DFT results

With DFT-PBE, we obtain for CrAu₄ (I4/m) (-0.5% strain applied along the [100] axis) a density of states within about 0.2 eV of the Fermi level of 0.494 states/eV per atom, a spin polarisation near the Fermi level of 27.99 %, a largest spin moment on one atom of 3.561 μB, an energy relative to the unstrained cell of 0.108 meV/atom and a uniaxial stress, positive in tension of -0.338 GPa. As measured, unstrained CrAu4 (Au4X structure, I4/m) has an ordered moment of 3.2 μB (for Cr, literature magnetic measurement).

With DFT-PBE, we obtain for V3Co (Pm-3n) (-0.8% biaxial strain in the (001) plane) (remark: doubtful) a density of states within about 0.2 eV of the Fermi level of 0.759 states/eV per atom.

Calculations on ordered Zr₀.₅Ti₀.₅Si (Pmm2) with revPBE yield a density of states within about 0.2 eV of the Fermi level of 0.524 states/eV per atom and a mean Fermi velocity of 4.267 10⁵ m/s.

With DFT-PBE, we obtain for Zr₂NCl (P-6m2) (+2.4% biaxial strain in (0001), no Poisson relaxation) a density of states within about 0.2 eV of the Fermi level of 0.441 states/eV per atom, a mean Fermi velocity of 3.559 10⁵ m/s, an energy relative to the unstrained cell of 18.64 meV/atom and a mean in-plane stress, positive in tension of 7.896 GPa.

Calculations on Hf₃V₂N₅ (R-3m) (with the lattice vectors of Hf₃Ti₂N₅) with DFT-PBE yield a density of states within about 0.2 eV of the Fermi level of 0.556 states/eV per atom, a spin polarisation near the Fermi level of 24.30 % and a largest spin moment on one atom of 0.602 μB.

With DFT-PBEsol, we obtain for full-Heusler Co₂MnGa a density of states within about 0.2 eV of the Fermi level of 0.557 states/eV per atom, a mean Fermi velocity of 1.899 10⁵ m/s, a spin polarisation near the Fermi level of 75.42 %, a shear modulus (Hill average) of 95.56 GPa, a Young's modulus (Hill average) of 250.4 GPa and an elastic constant C11 of 277.4 GPa.

Calculations on AlCu (P4/mmm) (biaxially strained by +0.75% in the (001) plane) with DFT-PBEsol yield a density of states within about 0.2 eV of the Fermi level of 0.313 states/eV per atom, a mean Fermi velocity of 9.121 10⁵ m/s, an energy relative to the unstrained cell of 0.740 meV/atom and a mean in-plane stress, positive in tension of 1.134 GPa.

Calculations on LaIr₅ (P6/mmm) with DFT (r2SCAN) yield a density of states within about 0.2 eV of the Fermi level of 1.228 states/eV per atom.